Calculated properties

| crystal | space group | case | functional | remark | result | lab value |
|---|---|---|---|---|---|---|
| monoclinic FeAg2ZnO4 | #10 | spins up-up-down | PBEsol | - | density of states within about 0.4 eV of the Fermi energy 0.382 states/eV per atom; electron spin polarization in an energy window around EF -28.01 %; maximum spin magnetic moment on a single atom 1.700 Bohr magnetons; relative energy ΔE (FM start = 0) -1.862 meV per Fe atom | - |
| rhombohedral InAl4N2Sb3 | #160 | - | vdW-DF-cx | - | density of states within about 0.2 eV of the Fermi energy 0.210 states/eV per atom | - |
| monoclinic C6H9InF3NO | #14 | - | optPBE-vdW | - | heat of formation -0.67 eV atom⁻¹ | - |
| monoclinic C2H8MgN2O4Se2 | #14 | at 8 GPa | HSE06+D3 | - | length of lattice vector a 6.956 Å; unit-cell parameter b 9.182 Å; unit-cell edge length c 5.958 Å; density 2.760 g/cm3; avg. NN distance rNN 1.153 Å; average distance from the Se site to its first coordination shell 1.760 Å | - |
| tetragonal Fe6Cu3PdNi2 | #123 | -1.5% biaxial strain in the (001) plane | PBEsol | - | perpendicular strain ε⊥ along the (001) normal 1.732 % | - |
| orthorhombic Mo3Rh4Ni | #35 | - | OFR2 | - | heat of formation -0.06 eV atom⁻¹ | - |
| trigonal ZrMo2O8 | #164 | +2% uniaxial strain along [1-100] | r²SCAN+D3(BJ) | doubtful: it relaxed to a cell whose proportions differ from the given one's by over 8% | reciprocal of the direction-averaged inverse hole effective mass 2.876 m_0; strain energy per atom 1.443 meV/atom; uniaxial stress σ (positive in tension) 1.403 GPa | - |
| CsCl-type CsBr | Pm-3m | - | PBEsol | - | calculated band gap 4.44 eV | band gap = 7.3 eV |
| triclinic Ge6H16O4P2 | #2 | - | r²SCAN+D3(BJ) | doubtful | average electron effective mass 0.61 m_0 | - |
| 3R-TaSe2 | - | at 2 GPa | LDA | - | volume 20.0 A^3/atom | TaSe2 (P63/mmc) at ambient pressure: volume = 21.58 Å³/atom (diffraction) |
| monoclinic Cd5Zn2STe6 | #8 | - | HSE06 | - | calculated band gap 1.56 eV | - |
| monoclinic NbCrSe5 | #11 | - | HSE12s | - | calculated band gap 0.00 eV | - |
| orthorhombic PbMgSe2 | #26 | on the lattice of PbCdSe2 | PBEsol | - | reciprocal of the direction-averaged inverse hole effective mass 1.006 m_0; median optical transition energy E_med 4.152 eV | - |
| orthorhombic GeSi4C | #44 | +2.4% uniaxial strain along [010], other dimensions held | PET-OMat-S (machine-learned potential) | - | strain energy per atom 6.447 meV/atom; uniaxial stress σ (positive in tension) 4.951 GPa | - |
| rhombohedral Nb3Ru4Al | #166 | - | PET-MAD-S 1.6 (machine-learned potential) | without LO-TO splitting | top zone-centre optical mode 278 cm^-1 | - |
| trigonal SiP2O6F2 | #147 | +1.5% biaxial strain in the (0001) plane, other dimensions held | HSE06+BSE | - | ground-state direct-exciton binding energy 1.454 eV; n(589 nm) with excitonic effects 1.594 | - |
| La2NiVO6 | R-3 | at 3 GPa | r²SCAN+rVV10 | - | maximum spin magnetic moment on a single atom 1.635 Bohr magnetons | - |
| Si3GeC6 | Cm | +2.4% uniaxial strain along [100] | SevenNet-0 (machine-learned potential) | - | strain energy per atom 5.247 meV/atom; uniaxial stress σ (positive in tension) 7.261 GPa | - |
| monoclinic Ag3ReF7 | #8 | - | TM | doubtful: it includes the strain energy of another functional's geometry | heat of formation -1.43 eV atom⁻¹ | - |
| IrRhZnAl | P4222 | - | mTASK | doubtful | density of states within about 0.4 eV of the Fermi energy 0.264 states/eV per atom | - |
| tetragonal Ti7Bi | #139 | - | MACE-MPA-0 (machine-learned potential) | - | heat of formation -0.04 eV atom⁻¹ | - |
| CaTi2O4-type MgAl2O4 | - | +3.6% biaxial strain in the (001) plane | optB88-vdW | - | calculated band gap 4.66 eV | - |
| cubic Cu3BiS4 | #215 | - | MACE-MPA-0 (machine-learned potential) | - | Hill-averaged shear modulus GH 11.99 GPa; polycrystalline Young's modulus (Hill) 33.67 GPa; C11 69.62 GPa; C12 53.11 GPa; C44 15.39 GPa; isotropic Poisson ratio (VRH) 0.404 | - |
| monoclinic C4H14Br2CoN2O6 | #14 | on the lattice of C4H14Cl2CoN2O6 | PBEsol | doubtful | reciprocal of the direction-averaged inverse hole effective mass 5.749 m_0 | - |
| rhombohedral ordered In0.4Ga0.6As0.6Sb0.4 | #160 | +0.75% uniaxial strain along [0001] | optPBE-vdW | - | strain energy per atom 0.402 meV/atom; uniaxial stress σ (positive in tension) 0.630 GPa | - |
| cubic Cu4Al | #198 | +3% biaxial strain in the (001) plane | EAM (force field) | - | volume 12.9 A^3/atom | - |
| TiPt2S3Se3 | P3m1 | - | rVV10 | - | density of states within about 0.2 eV of the Fermi energy 0.170 states/eV per atom; Hill-averaged shear modulus GH 28.64 GPa; polycrystalline Young's modulus (Hill) 71.24 GPa; C11 148.5 GPa; C12 44.44 GPa; C13 25.84 GPa | - |
| orthorhombic ordered MgMo0.75W0.25N2 | #44 | -3% biaxial strain in the (001) plane | MGGAC | - | reciprocal of the direction-averaged inverse hole effective mass 0.374 m_0 | - |
| monoclinic Cd3Zn8 | #12 | - | PBEsol | - | volume 16.5 A^3/atom | - |
| tetragonal Mg2Hf2Mn | #139 | - | v2-sregTM | doubtful | density of states within about 0.2 eV of the Fermi energy 0.624 states/eV per atom | - |
| cubic Ti3Si | #223 | - | PET-OMat-S (machine-learned potential) | - | bulk modulus 120 GPa | - |
| cubic SrB6 | #221 | - | PBE0 | - | calculated min. direct gap 1.082 eV | band gap = 1.0 eV (cubic hexaboride (CaB6 type), 20 K, ARPES) |